DFT results

HSE06 predicts that the (111) facet of body-centered cubic Na (14.5-Å-thick slab) (remark: doubtful) has a density of states N(E) averaged over approximately E_F ± 0.2 eV of 0.590 states/eV per atom. r²SCAN+rVV10 predicts that a neutral Al vacancy (14-fold site) in IrCuAl2 (Cmme) (32-atom cell, from the pure elements) has an E_f of 2.98 eV. rVV10+U gives NdIrSi3 (I4mm) a density of states N(E) averaged over approximately E_F ± 0.2 eV of 0.301 states/eV per atom, a spin polarisation of the electronic states near the Fermi level of 2.98 % and a largest local magnetic moment (spin contribution) of 2.900 μB. r2SCAN predicts that boron on the carbon site (next to 6 Ti) in Zr2WTi2C5 (R-3m, No. 166) (1 out of 20) has a density of states N(E) averaged over approximately E_F ± 0.4 eV of 0.234 states/eV per atom. LDA gives a 2D sheet of PbSnTe2 (Amm2, No. 38) (thickness 1 layer) (remark: doubtful) a conduction band minimum below the vacuum level of 3.45 eV. LDA predicts that silver on the nickel site in D019 Ni3In (8.33% Ag doping) has a density of states N(E) averaged over approximately E_F ± 0.4 eV of 1.253 states/eV per atom and a largest local magnetic moment (spin contribution) of 0.001 μB. PBEsol+DMFT predicts that a (110) film of FeIr4Zn (about 8 Å thick, with Os for the outermost Fe) has a calculated E_g of 0.00 eV. HISS predicts that the (100) facet of CaAg2GaS4 (I-42m, No. 121) (6.8-Å-thick slab) (remark: doubtful: it includes the strain energy of another functional's geometry) has a surface formation energy of 0.38 J m⁻². HSE12 predicts that the (100) facet of KNa4I5 (Immm, No. 71) (4.6-Å-thick slab) has a calculated E_g of 4.75 eV. HSE06 gives the (001) surface of Ti4CSb2 (I4/mmm) (7.0 Å film) a density of states N(E) averaged over approximately E_F ± 0.2 eV of 0.640 states/eV per atom. SCAN+rVV10 predicts that a sheet of InGaS2Se (Cmc21) (3 layers) (remark: doubtful: the cell may not be fully relaxed) has a conduction band minimum below the vacuum level of 4.62 eV. BEEF-vdW predicts that Sc5Ag4Al (P4/mmm, No. 123) has a density of states N(E) averaged over approximately E_F ± 0.4 eV of 0.994 states/eV per atom. r2SCAN gives phosphorus on the sulfur site (site 2 of 2) in SrCa5S6 (C2/m, No. 12) (1 out of 24) a lattice parameter along the a axis of 7.075 angstrom, a lattice constant b of 12.25 angstrom, a c-axis length of 7.039 angstrom, a ⟨d_NN⟩ (dopant site, 6-fold coordination) of 2.928 angstrom and a relative change in mean atomic volume of 0.416 %. HSE06 gives the (111) surface of In3Sn (Pm-3m) (13.6 Å film) an electron work function of 3.93 eV. r2SCAN predicts that scandium on the calcium site in CsCaP (P4/nmm, No. 129) (1 out of 8) has a substitution energy of 0.71 eV. PBEsol gives V2Mo13 (P-1, No. 2) a density of states N(E) averaged over approximately E_F ± 0.4 eV of 0.570 states/eV per atom, a G_H of 117.1 GPa, a VRH Young's modulus of 306.9 GPa, a Poisson's ratio from the Hill-averaged bulk and shear moduli of 0.311, a speed of sound (longitudinal, polycrystalline) of 6.543 km/s and a polycrystalline transverse sound velocity of 3.428 km/s. BEEF-vdW predicts that MnCo4 (I4/m, No. 87) has a density of states N(E) averaged over approximately E_F ± 0.2 eV of 1.170 states/eV per atom, a spin polarisation of the electronic states near the Fermi level of -54.57 % and a largest local magnetic moment (spin contribution) of 3.030 μB. r²SCAN+D3(BJ) gives the (11-20) facet of K3Cl2I (P-3m1, No. 164) (6.9-Å-thick slab) an IP of 5.41 eV. HSE06 predicts that sulfur on the oxygen site in Bi4Si3O12 (I-43d, No. 220) (1 out of 24) has a calculated maximum bandgap in the neighbourhood of the Fermi energy of 4.696 eV and a calculated gap between the highest occupied and lowest unoccupied levels of 4.696 eV. Measurements on undoped Bi4Si3O12 (I-43d) find an optical gap of 4.35 eV (single crystal, transmission cut-off wavelength). PBEsol gives AuO (C2/c) a density of states N(E) averaged over approximately E_F ± 0.4 eV of 0.259 states/eV per atom. PBEsol predicts that Sc6SiSe5 (C2/m) has a frequency of the lowest Γ-point optical mode (negative values denote imaginary frequencies) of 92.34 1/cm. PBEsol gives sulfur on the selenium site (site 2 of 8) in V9Se8 (P1, No. 1) (1 out of 16) a density of states N(E) averaged over approximately E_F ± 0.4 eV of 0.642 states/eV per atom. HSE06 predicts that the (100) facet of SrLaGe4 (I-4m2, No. 119) (4.5-Å-thick slab) (remark: doubtful: it includes the strain energy of another functional's geometry) has a surface formation energy of 0.78 J m⁻². r2SCAN predicts that silver on the palladium site in PdNiCuSn (Pmmm, No. 47) (12.5% Ag doping) has a density of states N(E) averaged over approximately E_F ± 0.4 eV of 0.431 states/eV per atom. r2SCAN gives the (100) facet of Sr2Pt2Al3 (C2/m, No. 12) (4.9-Å-thick slab) an average nearest-neighbour interatomic distance of 2.586 angstrom, a slab thickness d between the centres of the outermost atoms of 3.619 angstrom and a shortest nearest-neighbor distance of 2.477 angstrom. r2SCAN gives Hf6Ga2N (P4/mmm, No. 123) a calculated E_g of 0.00 eV. r²SCAN+D3(BJ) predicts that a sheet of 2H-NbTe2 (P63/mmc) (1 layer) has an electron work function of 5.15 eV. HSE06 gives CdSnF6 (P4/mmm, No. 123) (remark: doubtful: the run may have ended in a false, metastable or unconverged electronic or spin state) a calculated E_g of 0.16 eV. r²SCAN+rVV10 gives silver on the tin site (3-fold site) in Sn3O4 (P21/c, No. 14) (1 out of 12) a lattice parameter along the a axis of 7.656 angstrom, a lattice constant b of 4.763 angstrom, a c-axis length of 5.856 angstrom, a ⟨d_NN⟩ (dopant site, 3-fold coordination) of 2.327 angstrom and a relative change in mean atomic volume of -5.618 %. optB88-vdW gives the (110) surface of MgNb2Ir3 (P4/mmm) (8.2 Å film) (remark: doubtful) a density of states N(E) averaged over approximately E_F ± 0.2 eV of 0.687 states/eV per atom. AM05 gives silver on the magnesium site in chalcopyrite MgGeP2 (1 out of 10) (remark: doubtful) a total magnetic moment per cell of 0.339 μB and a largest local magnetic moment (spin contribution) of 0.043 μB. HSE03 predicts that the (010) surface of NiAuSn2 (Pmmn) (9.0 Å film) has a calculated E_g of 0.00 eV.